DFT results

compound & space group & system & theory & theoretical E$_{g}$ [eV] & experiment \\
\hline
Li2SrGeS4 & I-42m & (100) surface, 9.8 Å film & hybrid DFT (HSE06) & 3.55 & bulk Li2SrGeS4 (I-42m): band gap 3.75 eV (powder, optical absorption edge) \\